First-principles data

PBEsol run on Ca2InO6Sb (No. 12), biaxially strained by +1.6% in the (100) plane, cell otherwise fixed (remark: without LO-TO splitting) finished: top zone-centre optical mode = 676 cm⁻¹
rVV10 run on ordered In0.8Ga0.2Sb (No. 160) finished: density of states N(E) averaged over approximately EF ± 0.2 eV = 0.047 states/eV per atom
r2SCAN run on Hg4SSe2Te (No. 38) finished: density = 7.724 g/cc, average nearest-neighbor distance = 2.641 Å, a-axis length = 4.394 Å, b = 8.806 Å, c lattice constant = 12.44 Å, mean S–neighbor distance (4 nearest neighbors) = 2.613 Å
PBEsol+DMFT run on VZrTaO6 (P42nm), on the lattice of VRuTaO6 finished: maximum dynamically screened moment of a d shell in the paramagnetic state = 1.891 μ_B, instantaneous d-shell moment (maximum over sites) = 2.126 μ_B
BLYP run on AlIn2N4Sc (No. 166) finished: computed band gap = 1.73 eV
PET-OMat-S (machine-learned potential) run on α-cadmium diphosphide, biaxially strained by +1.2% in the (001) plane finished: V/N = 24.3 Å^3/atom [measured: unstrained CdP2 (Pna21): volume = 23.07 Å³/atom (diffraction)]
GW (G₀W₀@r2SCAN) run on AlO3Sc (No. 11) finished: computed minimum direct energy gap = 7.075 eV
HSE06 run on L12 FePd3 (No. 221), biaxially strained by +4.5% in the (110) plane, cell otherwise fixed finished: density of states N(E) averaged over approximately EF ± 0.2 eV = 0.373 states/eV per atom, electron spin polarization in an energy window around EF = -36.56 %, maximum atom-resolved spin moment = 3.903 μ_B, strain energy Es = 63.32 meV atom⁻¹, ⟨σ∥⟩ (tension positive) = 13.78 GPa [measured: unstrained FePd3 (Pm-3m): ordered moment = 3 μB (for Fe, neutron diffraction)]